First-principles data

Q: What does r2SCAN meta-GGA give for Al2O3 in Cc?
A: The mean atomic volume is 12.6 Å³/atom.
In the lab, Al2O3 (R-3c) shows a volume of 8.50 Å³/atom (diffraction).

Task: estimate the r2SCAN+U result for Ni3NbO6 in C2, No. 5.
Answer: mean atomic volume 11.2 Å³/atom